monoclinic iron aluminum silicide Fe$_2$AlSi (P2$_1$, #4), double counting: fixed, bands: pbesol, kelvin: 600; PBEsol+DMFT at 600 K with a fixed double counting, paramagnetic; DMFT bandgap E$_g$ in the PM phase 0.0 eV; DMFT quasiparticle mass enhancement m*/m$_b$ 1.85; γ$_{DMFT}$ per f.u. 25.4 mJ/(mol K²); largest long-lived local moment along one axis in paramagnetic DMFT 0.65 μB; maximum instantaneous local moment along a single axis (DMFT) 1.77 μB
tetragonal Sm$_{16}$AsS$_{15}$ (P4/mmm, #123); the Hubbard-I limit (on PBEsol, with multiplets scaled to measurement); unoccupied 4f level position (E$_F$ = 0) 0.39 eV; mean lanthanide oxidation state in the Hubbard-I limit 3
Sr3Nb2O8 (C2/m), no spin; r2SCANh; E$_{form}$ -3.15 eV per atom
CsSrFe3O6 (Pca21); r2SCAN+U; theoretical minimum direct band gap 3.42 eV
orthorhombic lutetium chromium silicide LuCr$_4$Si$_2$ (Pnnm, #58); DFT (r2SCAN); V/N 15.1 Å^3/atom
orthorhombic Ba$_2$PF (Pnma, #62); DFT (r2SCAN); E$_{form}$ -2.29 eV per atom
GaAl3Te6 (Pnma), no spin; r2SCAN+rVV10; theoretical band gap E$_g$ 0.98 eV
trigonal copper vanadium oxide Cu$_2$VO$_5$ (P$\bar{3}$m1, #164); DFT (r2SCAN) (remark: the magnetic order is undecided); maximum on-site magnetic moment 0.87 μB; spontaneous magnetization 0.13 T; spin polarization ratio at the Fermi energy (absolute value) 68 %; energy of the lowest non-ferromagnetic order relative to the ferromagnetic state -94 meV per magnetic atom
monoclinic yttrium indium nitride YIn$_4$N$_5$ (P2$_1$, #4); DFT (r2SCAN); V/N 16.1 Å^3/atom
tetragonal trilithium niobate (Li$_3$NbO$_4$) (P4$_1$22, #91); DFT (r2SCAN); modulus of rigidity 59 GPa; E 147 GPa
monoclinic calcium titanium telluride CaTi$_2$Te$_5$ (C2/m, #12); DFT (r2SCAN); E$_{form}$ -1.05 eV per atom
orthorhombic strontium gadolinium oxide Sr$_2$Gd$_2$O$_5$ (Pbam, #55); DFT (r2SCAN); theoretical band gap E$_g$ 3.06 eV
monoclinic copper manganese iron oxide Cu$_7$MnFe$_{10}$O$_{24}$ (C2/m, #12), (0 1 0) slab; DFT (r2SCAN); surface energy 1.43 J m⁻²
rhombohedral Sn$_2$Ge$_2$Sb$_5$ (R3m, #160); r2SCAN+rVV10; E$_{form}$ 0.03 eV per atom
orthorhombic cesium dibromoiodate(I) (CsIBr$_2$) (Pnma, #62), (1 0 0) slab; r2SCAN+rVV10; surface energy 0.20 J m⁻²
triclinic Mo$_2$OBr$_2$Cl$_4$ (P$\bar{1}$, #2); r2SCAN+rVV10; E$_{form}$ -1.22 eV per atom